With r2SCAN meta-GGA, we obtain for Ti₂HfSiO₈ (space group C2/m) a conduction-band effective mass of 1.16 m₀.

With DFT (PBE), we obtain for GaI3O9 (space group P63) (+2.4% biaxial strain in the (0001) plane) a (0001) out-of-plane strain of -2.741 %.

Calculations on ZrTi2VC4 (space group Pmmm) with DFT (PBE) yield an E_form of -0.73 eV/atom.

With rSCAN, we obtain for Al₂Mn₃Nb₃ (space group R3m) a density of states within about 0.2 eV of the Fermi energy of 0.667 states/eV per atom, a near-EF spin polarization of 16.78 % and a highest spin moment of any atom of 2.929 μ_B.

With optB86b-vdW, we obtain for ordered Ge₀.₇₅Si₀.₂₅ (space group P3m1) (+5.4% shear strain between [1-100] and [0001]) an energy difference ΔE with respect to the unstrained lattice of 7.702 meV per atom and a τ_shear of 2.009 GPa.

Calculations on Cu₅Mn (space group P2/m) (+2.25% uniaxial strain along [001]) with DFT (PBEsol) yield a net magnetization of 0.61 Bohr magnetons per atom.

Calculations on SbAlPAs (space group Pmm2) with PW91 yield an E_form of -0.06 eV/atom.

With DFT (PBEsol), we obtain for AgCs₂SbBr₆ (space group Fm3̄m) (on the lattice of Cs2AgSbCl6) a mean nearest-neighbor separation of 2.837 Å and an average of the 2 shortest interatomic distances from the Br site of 2.643 Å.

Calculations on GeSi₂N₄ (space group Imma) (-1.6% biaxial strain in the (001) plane) with GFN1-xTB (tight binding) yield a volume of 9.2 Å3/atom.

Calculations on Zn₂Mg₅O₇ (space group C2/m) with MACE-MPA-0+D3(BJ) (machine-learned potential) yield a shear modulus (VRH average) of 103.6 GPa, a Hill-averaged Young's modulus of 257.0 GPa, a Hill-averaged Poisson ratio of 0.240, a longitudinal sound speed in the polycrystalline material of 8.167 km s⁻¹, a polycrystalline transverse sound velocity of 4.775 km s⁻¹ and a ΘD (elastic) of 744.2 K.

Calculations on hexagonal diamond Si with rev-vdW-DF2 yield a volume of 20.3 Å3/atom. In the lab, Si (Fd-3m) shows a volume of 20.02 Å³/atom (diffraction).

Calculations on ordered In₀.₅Al₀.₅Sb (space group P3m1) (-1.5% biaxial strain in the (0001) plane, other dimensions held) with DFT-LDA yield a conduction-band effective mass of 0.04 m₀.

Calculations on rock-salt SnTe (space group Fm-3m) with LAK yield a calculated bandgap energy of 0.37 eV. In experiments on SnTe (Fm-3m), the band gap is 0.18 eV.

With DFT (PBE), we obtain for TiSiCSn (space group R3m) a density of states within about 0.2 eV of the Fermi energy of 0.610 states/eV per atom, a near-EF spin polarization of 12.50 % and a highest spin moment of any atom of 0.641 μ_B.

Calculations on Mn2Ag4GaSn (space group R-3m) with DFT (PBE) yield an E_form of 0.13 eV/atom.

Calculations on Hf2GeSiO8 (space group C2/m) with LAK yield an E_form of -3.02 eV/atom.

Calculations on a sheet of PtSe2 (+1% uniaxial strain in its plane, at right angles to a shortest lattice vector, other dimensions held) with GFN1-xTB (tight binding) yield a mh* (harmonic average over directions) of 2.075 m₀, an energy difference ΔE with respect to the unstrained lattice of 0.652 meV per atom and a uniaxial stress as force per unit width (positive for tension) of 0.524 N/m.

Calculations on AgBi2S3Br (space group P21/m) (+2.4% uniaxial strain along [100]) with DFT (PBEsol) yield an energy difference ΔE with respect to the unstrained lattice of 1.476 meV per atom and a uniaxial stress (+ tensile, − compressive) of 0.873 GPa.

With AM05, we obtain for L12 FePd₃ a net magnetization of 1.08 Bohr magnetons per atom. In the lab, it shows a saturation moment per atom of 1.06 μB (Cu3Au type, 300 K).

With PET-OMAD-S (machine-learned potential), we obtain for GaN (+3% biaxial strain in the (0001) plane) an energy difference ΔE with respect to the unstrained lattice of 24.48 meV per atom and an average of the two in-plane principal stresses (tension taken as positive) of 10.86 GPa.

With PET-OMAD-S (machine-learned potential), we obtain for GaInBSb₃ (space group P3m1) a shear modulus (VRH average) of 16.04 GPa, a Hill-averaged Young's modulus of 43.82 GPa, an elastic stiffness coefficient c11 of 80.55 GPa, an elastic stiffness coefficient c12 of 33.37 GPa, an elastic stiffness coefficient c13 of 37.56 GPa and an elastic stiffness coefficient c33 of 119.7 GPa.

With GW (G₀W₀@PBE), we obtain for GeHfO₄ (space group P4̄2₁m) a calculated bandgap energy of 4.31 eV.

With r2SCAN meta-GGA, we obtain for ordered Sn₀.₅Ge₀.₅ (space group P6₃mc) a volume of 28.8 Å3/atom.

Calculations on a two-dimensional crystal of ordered HfS₀.₇₅Te₀.₇₅Se₀.₅ (+2% biaxial strain in its plane) with WC yield an E_vac − E_VBM of 5.10 eV.